Computed values

Formula  Space group  Case  Method  Remark  Highest optical phonon frequency at Γ [cm-1]  measured
rhombohedral CdSiN2  R3m  at 16 GPa  MACE-MPA-0 (machine-learned potential)  without LO-TO splitting  1069  -
PbSrTi2O6  P4mm  -  r²SCAN  without LO-TO splitting  789  -
rhombohedral thallium lutetium telluride TlLuTe2  R-3m  -  PBEsol  without LO-TO splitting  149  -
TaB  Fm-3m  -  rev-vdW-DF2  without LO-TO splitting  588  -
otavite (CdCO3)  R-3c  +4.5% biaxial strain in the (0001) plane  PBEsol  without LO-TO splitting  1359  unstrained CdCO3 (R-3c): highest zone-centre phonon = 1393 cm⁻¹ (powder, Raman at ambient conditions)
rhombohedral ordered Sc0.5In0.5N  R-3m  +1.2% biaxial strain in the (0001) plane  PBEsol  without LO-TO splitting  566  -
cubic perovskite barium zirconate  -  started as Pm-3m  PBE  without LO-TO splitting  470  highest zone-centre phonon = 516 cm⁻¹ (cubic perovskite, single crystal, infrared reflectivity with Kramers-Kronig analysis)
tetragonal rubidium lanthanum titanium oxide RbLaTi2O6  P4/mmm  -  PBE  without LO-TO splitting  686  -
tetragonal tin antimonide  P4/mmm  +1.5% uniaxial strain along [110]  WC  without LO-TO splitting  120  -
tetragonal intermetallic PtPd2  I4/mmm  -  PBE  without LO-TO splitting  189  -
trigonal ordered In0.5Ga0.5As0.5Sb0.5  P3m1  -  r²SCAN  without LO-TO splitting  239  -
Sc2GeSiO7  Cm  -  SevenNet-l3i5 (machine-learned potential)  without LO-TO splitting  1037  -
orthorhombic ordered Ga0.5Al0.5As0.5Sb0.5  Pmm2  -  PBEsol  without LO-TO splitting  343  -
tetragonal silicon diselenide  I-42d  -  LDA  without LO-TO splitting  447  SiSe2 (bulk chain structure of edge-sharing tetrahedra, Ibam): highest zone-centre phonon = 515 cm⁻¹ (Raman)
hexagonal AgInPCl  P-6m2  -  SevenNet-0 (machine-learned potential)  without LO-TO splitting  192  -
trigonal strontium aluminum silicide SrAl2Si2  P-3m1  +2% uniaxial strain along [0001], other dimensions held  PBEsol  without LO-TO splitting  365  -
tetragonal intermetallic Ir2Pd  I4/mmm  -0.8% biaxial strain in the (001) plane  PBEsol  without LO-TO splitting  196  -
FeAsS  P21/c  -3% biaxial strain in the (100) plane  PBE  doubtful; without LO-TO splitting  494  -
cubic potassium niobium hydride KNbH3  Pm-3m  -  r²SCAN  without LO-TO splitting  1343  -
tetragonal BiCuSeO  P4/nmm  -  r²SCAN  without LO-TO splitting  419  -
trigonal Ga6PN5  P31m  +1.5% biaxial strain in the (0001) plane  PBEsol  without LO-TO splitting  626  -
monoclinic lithium bismuth iodide LiBiI4  C2/m  -  PBE+D3(BJ)  without LO-TO splitting  223  -
rock-salt ytterbium monosulfide  Fm-3m  -  LDA  without LO-TO splitting  256  zone-centre TO phonon = 203 cm⁻¹ (77 K, IR)
orthorhombic titanium orthosilicate  Cmmm  +1% biaxial strain in the (010) plane  PET-MAD-S 1.6 (machine-learned potential)  without LO-TO splitting  851  -